formula & symmetry & theory & atomic volume [Å³/atom] & measured \\
\hline
La$_4$O$_4$Se$_3$ & Amm2 & HSEsol & 20.5 & volume 21.19 Å³/atom (diffraction) \\
Hf2TaRu5B2 & P4/mbm & r2SCAN meta-GGA & 13.6 & - \\
niobium nickel boride NbNi$_2$B$_2$ & Pmmn & r2SCAN meta-GGA & 10.1 & - \\
scandium zirconium oxide Sc$_2$ZrO & Cmmm & r2SCAN meta-GGA & 17.6 & - \\
Ba3OSe2 & C2/c & r2SCAN+rVV10 & 32.4 & - \\
hafnium vanadium carbide Hf$_2$V$_2$C$_3$ & R$\bar{3}$m & r2SCAN meta-GGA & 11.9 & - \\
magnesium cadmium sulfide Mg$_2$CdS$_3$ & C2/m & r2SCAN+rVV10 & 18.3 & - \\
Ti$_2$SiC MAX phase & - & r2SCAN+rVV10 & 12.8 & - \\
Ca2HgZnSe4 & I-42m & r2SCAN meta-GGA & 30.4 & - \\
RhSi & Pnma & r2SCAN meta-GGA & 13.7 & RhSi (P21/c): volume 13.04 Å³/atom (diffraction) \\
platinum bismuth telluride Pt$_3$Bi$_4$Te$_2$ & P31m & optB86b-vdW & 26.5 & - \\
scandium aluminum boride ScAlB$_3$ & Cmcm & r2SCAN meta-GGA & 9.9 & - \\
trisilver tetroxide & P2$_1$/c & r2SCAN meta-GGA & 13.1 & volume 12.84 Å³/atom (diffraction) \\
hafnium beryllium silicide HfBeSi & P6$_3$/mmc & r2SCAN meta-GGA & 14.0 & - \\
tetragonal Sr$_2$ZnMoO$_6$ & - & r2SCAN meta-GGA & 12.4 & volume 12.46 Å³/atom (diffraction) \\
KZr2(AsO4)3 & R-3c & r2SCAN+rVV10 & 16.3 & - \\